monoclinic ZrTiN$_{2}$O (C2/m) was studied in r2SCAN meta-GGA, where its lattice constant a equals 9.655 Å, its lattice constant b equals 4.147 Å, its lattice constant c equals 6.693 Å, its density equals 4.993 g/cm³, its mean distance to the nearest neighbour equals 2.035 Å and its β of the conventional cell equals 114.6 °.

Within r2SCAN meta-GGA, orthorhombic Sc$_{2}$Se$_{2}$Te (Immm) is found to have a mean electron mass of 0.60 m_e.

Within PBEsol+DMFT, Ni2Co3Pd (P-6m2) (-1.5% biaxial strain in the (11-20) plane) is found to have a largest lasting moment of a d shell in the paramagnet of 1.272 μB, a largest instantaneous moment of a d shell of 1.766 μB and a mass enhancement of the quasiparticles of 2.907.

monoclinic SbTe$_{2}$ (C2/m) was studied in r2SCAN meta-GGA, where its density equals 6.257 g/cm³, its mean distance to the nearest neighbour equals 2.890 Å, its lattice constant a equals 15.58 Å, its lattice constant b equals 4.259 Å, its lattice constant c equals 6.323 Å and its β of the conventional cell equals 107.5 °.

Measurements on In0.5Ga0.5N (alloy, wurtzite, P63mc) find a band gap of 1.75 eV (film, 295 K, optical absorption). Within WC, rhombohedral ordered In$_{0.5}$Ga$_{0.5}$N (R3m) (biaxially strained by +2% in the (0001) plane) (remark: doubtful: the gap is so narrow that the bands may be crossed or inverted) is found to have a computed band gap of 0.13 eV.

Within r2SCAN meta-GGA, rhombohedral KFeO$_{3}$ (R3) (remark: without LO-TO splitting) is found to have a top optical phonon of 676 cm-1.

monoclinic CoPtAl$_{2}$ (P2$_{1}$) was studied in rVV10 (remark: doubtful: it includes the strain energy of another functional's geometry), where its energy of formation equals -0.68 eV/atom.

ZrAuAl (P63/mmc) (+1.5% uniaxial strain along [11-20]) was studied in HSEsol, where its computed band gap equals 0.00 eV.

Mg2PdO4 (Cmmm) was studied in DFT (PBEsol) (remark: without LO-TO splitting), where its top optical phonon equals 598 cm-1.

NiCu3 (Pm-3m) (on the lattice of PtCu3) was studied in r2SCAN meta-GGA, where its net moment equals 0.00 μB/atom.

Within RPA@r2SCAN, orthorhombic HfZrCoNi (Amm2) is found to have an energy of formation of -0.37 eV/atom.

tetragonal ZrAuGe$_{2}$ (P4/mmm) was studied in PET-MAD-S 1.6 (machine-learned potential), where its energy of formation equals -0.39 eV/atom.

Within DFT (PBEsol), Sn2Si3C4Ge (R3m) (at 1.5 GPa) is found to have a volume of 14.2 Å³/atom.

Within PET-MAD-S 1.6+D3(BJ) (machine-learned potential), monoclinic Hf$_{2}$N$_{2}$AtBr (C2/c) is found to have an energy of formation of -1.83 eV/atom.

Within r2SCAN meta-GGA, orthorhombic LaCuGa (Imm2) is found to have a density of 7.027 g/cm³, a mean distance to the nearest neighbour of 2.768 Å, a lattice constant a of 4.515 Å, a lattice constant b of 7.444 Å, a lattice constant c of 7.655 Å and a mean distance from the Cu site to its 3 nearest neighbours of 2.612 Å.

Within HISS, D022-MgAl$_{3}$ (remark: without LO-TO splitting) is found to have a top optical phonon of 312 cm-1.

rhombohedral La$_{4}$Mg$_{3}$Ga (R$\bar{3}$m) (+3% [1$\bar{1}$00] uniaxial strain) was studied in DFT-LDA, where its computed band gap equals 0.00 eV.

Within HSE06 hybrid DFT, CaIn2Ga2 (P-3m1) (remark: doubtful: it includes the strain energy of another functional's geometry) is found to have an energy of formation of -0.21 eV/atom.

Hf2InGa (Amm2) was studied in PET-OMat-S (machine-learned potential), where its lowest optical phonon at the zone centre (negative if imaginary) equals 77.88 cm⁻¹.

Experimentally, unstrained SrTiO3 (cubic perovskite, Pm-3m) has a highest zone-centre phonon of 546 cm⁻¹ (earlier experimental reports). monoclinic STO (P2$_{1}$/m) (+1.5% [001] uniaxial strain) was studied in DFT (PBEsol) (remark: without LO-TO splitting), where its top optical phonon equals 834 cm-1.

Within DFT (PBEsol), orthorhombic Ti$_{2}$MoGe$_{2}$Si$_{4}$ (C222) is found to have a volume of 14.1 Å³/atom.

Within r2SCAN meta-GGA, tetragonal ordered MoGe$_{0.2}$Si$_{0.8}$ (P4/mmm) is found to have an energy of formation of 0.01 eV/atom.

Within HSE06 hybrid DFT, trigonal RuTeF (P3m1) is found to have a largest spin moment on one atom of 0.945 μB.

Within DFT-LDA, tetragonal SrPd$_{2}$P$_{2}$ (P4/mmm) is found to have a density of states within about 0.2 eV of the Fermi level of 0.316 states/eV per atom.

Within rev-vdW-DF2, monoclinic Y$_{3}$Tl$_{3}$S$_{3}$TeSe$_{2}$ (Cm) is found to have a computed band gap of 1.23 eV.

Within DFT (PBEsol), BeZn3S2Se2 (Amm2) is found to have a mean electron mass of 0.18 m_e.

monoclinic Fe$_{4}$CoNiB$_{4}$ (C2/m) was studied in PET-OMat-S (machine-learned potential), where its shear modulus (Hill average) equals 118.2 GPa, its Young's modulus (Hill average) equals 302.2 GPa, its highest zone-centre vibration of the computed cell equals 793.2 cm⁻¹, its Poisson's ratio (Hill average) equals 0.279, its longitudinal speed of sound in a polycrystal equals 7.247 km/s and its transverse speed of sound in a polycrystal equals 4.015 km/s.

Within DFT (PBEsol), Sn6Se2Te3S (C2) (remark: doubtful: the cell and its end members may not have kept one structure) is found to have an energy of mixing from Sn3SeTe2 and Sn3SeS2 in the Immm structure of 12.47 meV/atom.

Within MS-B86bl, orthorhombic TaRh$_{2}$ (Cmcm) (biaxially strained by -3.6% in the (010) plane) is found to have a computed band gap of 0.00 eV.

Within r2SCAN+D3(BJ), monoclinic GeTiO$_{4}$ (Cc) is found to have a lowest optical phonon at the zone centre (negative if imaginary) of 29.31 cm⁻¹, a mean electronic relative permittivity of 2.772 and a long-wavelength refractive index (mean over directions) of 1.665.

Within HSE06 hybrid DFT, Cs2HfBr2I4 (C2/m) is found to have a mean distance from the Cs site to its 5 nearest neighbours of 4.048 Å.

cubic Ag$_{3}$AsSe$_{4}$ (P$\bar{4}$3m) was studied in DFT-LDA, where its energy of formation equals 0.10 eV/atom.